{"compound": "lead niobate", "space_group": "C2/m, No. 12", "system": "-1.5% biaxial strain in the (001) plane", "method": "MACE-MPA-0 (machine-learned potential)", "lowest zone-center optical phonon frequency (negative if imaginary) [cm-1]": 52.64}
{"compound": "YAsO3", "space_group": "R3m, No. 160", "method": "DFT (LDA)", "electron effective mass [m0]": 0.94}
{"compound": "CuNbO3", "space_group": "C2/m, No. 12", "system": "+3% biaxial strain in the (100) plane, other dimensions held", "method": "DFT-PBEsol", "calculated energy band gap [eV]": 0.99, "experiment": "unstrained CuNbO3 (C2/m): band gap = 1.89 eV (powder, diffuse reflectance)"}
{"compound": "Cr2NiPtN", "space_group": "P4/mmm, No. 123", "method": "BEEF-vdW", "net magnetization [μB per atom]": 0.85}
{"compound": "HfPt2S2Se4", "space_group": "Cm", "method": "r2SCAN+D3(BJ)", "V/N [Å3/atom]": 21.9}
{"compound": "BaSi6N8O", "space_group": "Imm2, No. 44", "system": "-1.2% biaxial strain in the (001) plane", "method": "DFT-HSE06", "calculated Eg^dir [eV]": 5.778}
{"compound": "Ti6SnTe2", "space_group": "P-62m", "method": "DFT-r2SCAN", "V/N [Å3/atom]": 18.9}
{"compound": "NbMoSi4", "space_group": "P4/mmm, No. 123", "method": "DFT-PBEsol", "DOS near EF (about ±0.2 eV) [states/eV per atom]": 0.244, "Hill shear modulus [GPa]": 160.4, "E_VRH [GPa]": 379.8, "elastic constant C11 [GPa]": 321.0, "elastic constant C12 [GPa]": 149.7, "elastic constant C13 [GPa]": 103.0}
{"compound": "Al8PAs7", "space_group": "R3m", "method": "DFT-PBEsol", "remark": "without LO-TO splitting", "highest optical phonon frequency at Γ [cm-1]": 438}
{"compound": "ScRhZn2", "space_group": "I4/mmm, No. 139", "method": "DFT-r2SCAN", "E_form [eV per atom]": -0.62}
{"compound": "Cr2Mn3Al", "space_group": "P4/mmm, No. 123", "method": "DFT-r2SCAN", "V/N [Å3/atom]": 11.2}
{"compound": "MgInAlO4", "space_group": "Imma, No. 74", "method": "DFT-HSE06", "E_form [eV per atom]": -2.45}
{"compound": "copper germanium sulphide", "space_group": "Imm2, No. 44", "method": "DFT (LDA)", "DOS near EF (about ±0.2 eV) [states/eV per atom]": 0.087}
{"compound": "Sn2PbSi5", "space_group": "P-42m", "system": "-0.75% uniaxial strain along [001]", "method": "r2SCAN+SOC", "V/N [Å3/atom]": 25.6}
{"compound": "Sr5MgS6", "space_group": "C2/m, No. 12", "system": "+2.4% uniaxial strain along [010], other dimensions held", "method": "OFR2", "calculated energy band gap [eV]": 2.67}
{"compound": "Re4S4Te3Se", "space_group": "R3m, No. 160", "system": "+0.5% biaxial strain in the (0001) plane", "method": "PET-OMat-S (machine-learned potential)", "E_strain [meV per atom]": 0.589, "mean biaxial stress (tension positive) [GPa]": 0.869}